{"formula": "PbAg6Br8", "sg": "Fm-3m", "xc": "HSE06 hybrid DFT", "calculated band gap [eV]": 2.2}
{"formula": "OsRuSi4", "sg": "Cmce", "xc": "r2SCAN meta-GGA", "calculated band gap [eV]": 0.9}
{"formula": "zircon VTbO4", "xc": "HSE06 hybrid DFT", "remark": "4f levels left out", "calculated band gap [eV]": 4.5}
{"formula": "gamma-BiB3O6", "sg": "P21/c", "xc": "HSE06 hybrid DFT", "calculated band gap [eV]": 4.9, "measured": "BiB3O6 (C2): band gap = 4.55 eV (single crystal)"}
{"formula": "ordered Ga0.25Al0.75As", "sg": "I-42m", "xc": "HSE06 hybrid DFT", "calculated band gap [eV]": 2.1, "measured": "Ga0.25Al0.75As (alloy, F-43m): band gap = 2.0 eV (300 K, indirect, Schottky barrier photoresponse)"}
{"formula": "Ta3Ge", "sg": "Cmcm", "xc": "GGA-PBEsol", "calculated band gap [eV]": 0.0, "measured": "Ta3Ge (phase not stated): band gap = 0 eV (a metal, no gap)"}
{"formula": "NaLiMgTe2", "sg": "P3m1", "xc": "r2SCAN+rVV10", "calculated band gap [eV]": 2.6}
{"formula": "TmOI", "sg": "P4/nmm", "xc": "HSE06 hybrid DFT", "remark": "4f levels left out", "calculated band gap [eV]": 4.3}
{"formula": "C4H11NBr2", "sg": "Pnma", "xc": "HSE06 hybrid DFT", "calculated band gap [eV]": 5.5}
{"formula": "FeMn4Ge3N8", "sg": "P-4", "xc": "r2SCAN meta-GGA", "calculated band gap [eV]": 0.0}
{"formula": "AlMgSiP3", "sg": "Cc", "xc": "GW (G₀W₀@r2SCAN)", "calculated band gap [eV]": 2.3}
{"formula": "Cs7Li4TlTa4O16", "sg": "Pm", "xc": "r2SCANh", "calculated band gap [eV]": 5.1}
{"formula": "Zn2HgMgS4", "sg": "I-42m", "xc": "HSE06 hybrid DFT", "calculated band gap [eV]": 2.7}
{"formula": "Lu4C3", "sg": "I-43d", "xc": "TASK", "calculated band gap [eV]": 1.1}
{"formula": "Ta2CdO6", "sg": "Pmn2_1", "xc": "r2SCANh", "calculated band gap [eV]": 4.1}
{"formula": "CsSnBi", "sg": "Imm2", "xc": "HSE06 hybrid DFT", "calculated band gap [eV]": 1.1}
{"formula": "GaInZnAs2S", "sg": "Cm", "xc": "HSE06 hybrid DFT", "calculated band gap [eV]": 1.3}
{"formula": "FeK2GeO4", "sg": "Pca2_1", "xc": "r2SCAN+U", "calculated band gap [eV]": 1.6}
{"formula": "zinc-blende ZnSe", "xc": "HSE06 hybrid DFT", "calculated band gap [eV]": 2.5, "measured": "band gap = 2.58 eV (298 K, direct)"}
{"formula": "Hf5N4", "sg": "P-3m1", "xc": "r2SCAN meta-GGA", "calculated band gap [eV]": 0.0}
{"formula": "CdPrRbSe3", "sg": "Cmcm", "xc": "r2SCAN+rVV10", "remark": "4f levels left out", "calculated band gap [eV]": 2.4}
{"formula": "As2SeS2", "sg": "C2/m", "xc": "HSE06 hybrid DFT", "calculated band gap [eV]": 1.4, "measured": "As2SeS2 (amorphous): optical gap = 1.79 eV (298 K, glass; edge at 15% transmission, 0.178 cm thick (absorption about 8 cm-1), optical transmission)"}
{"formula": "Mn5TiO12", "sg": "C2/m", "xc": "HSE06 hybrid DFT", "calculated band gap [eV]": 2.0}
{"formula": "Ge2SiAs", "sg": "R-3m", "xc": "HSE06 hybrid DFT", "calculated band gap [eV]": 0.6}
{"formula": "ZrNaCs2TeI5", "sg": "I4", "case": "start: r²SCAN", "xc": "GW (G₀W₀@r2SCAN)", "calculated band gap [eV]": 3.1}
{"formula": "RhNdTe", "sg": "F-43m", "xc": "HSE06 hybrid DFT", "remark": "4f levels left out", "calculated band gap [eV]": 1.2}
{"formula": "NbO5As", "sg": "P2_12_12_1", "xc": "r2SCAN meta-GGA", "calculated band gap [eV]": 3.4}
{"formula": "ZrSiTe", "sg": "P4/nmm", "xc": "r2SCAN+D4", "calculated band gap [eV]": 0.0}
{"formula": "TaKS2", "sg": "P6_3/mmc", "xc": "DD-r2SCANH with spin-orbit coupling", "calculated band gap [eV]": 1.3}
{"formula": "KTe2", "sg": "C2/c", "xc": "r2SCAN meta-GGA", "calculated band gap [eV]": 0.1}
{"formula": "Sr2C3", "sg": "I-43d", "xc": "GGA-PBEsol", "calculated band gap [eV]": 0.0}
{"formula": "TaDyPb2O6", "sg": "P2_1/c", "xc": "HSE06 hybrid DFT", "remark": "4f levels left out", "calculated band gap [eV]": 3.9}